According to SOGGA, the (100) surface of Nb6WPt (I4/mmm) (9.2 Å film) has a density of states within about 0.2 eV of the Fermi level of 1.018 states/eV per atom. According to PBEsol, SrTiIr (P4/nmm) has a density of states within about 0.2 eV of the Fermi level of 1.105 states/eV per atom. At the r²SCAN level, the (100) facet of Mo₂Rh₂Pt₅ (C2/m) (12.4 Å film) shows a density of states within about 0.2 eV of the Fermi level of 0.925 states/eV per atom. According to HSE06, rhombohedral LaAlO3 (R-3c) has a calculated widest gap near the Fermi level of 5.316 eV and a calculated gap between filled and empty levels of 5.316 eV. Experimentally, it has a band gap of 5.6 eV (perovskite). According to r²SCAN, a Li atom occupying an Au lattice site (Li_{Au}) in CuAuSn (I4/mmm) (1 in 10) has a lattice constant a of 4.121 Å, a lattice constant c of 12.71 Å, a mean distance from the doped site to its 9 nearest neighbours of 2.754 Å and a change in volume per atom of -0.507 %. According to rVV10, a Fe atom occupying a Rh lattice site (Fe_{Rh}) in skutterudite RhAs₃ (1 in 8) has a substitution energy of 0.98 eV. According to vdW-DF-C09, Sr₄HfCoO₈ (Cmmm) has a largest spin moment on one atom of 0.727 μB. At the HSE06 level, the (11-20) facet of ordered Mg₀.₄Zn₀.₆S₀.₄Te₀.₆ (R3m) (8.4 Å film) shows an ionization energy of 6.11 eV. At the PBEsol level, Ir substituting for Mg in chalcopyrite MgSiAs2 (I-42d) (1 in 10) shows a calculated widest gap near the Fermi level of 0.511 eV and a calculated gap between filled and empty levels of 0.000 eV. When undoped MgSiAs2 (I-42d) is measured, the band gap is 1.83 eV. According to AM05, RbAgO₂ (Cmcm) has a volume of 21.8 Å³ per atom. According to rev-vdW-DF2, the (010) facet of CaPtAl (Pbcm) (11.3 Å film) has a calculated band gap of 0.00 eV. According to r²SCAN, the (100) facet of YZn₂Ga₂ (P4/nmm) (6.1 Å film) (remark: doubtful: the cells may differ in a second way, such as a distortion that only some of them made, so their differences needn't come from the stated change) has a work function of 3.86 eV.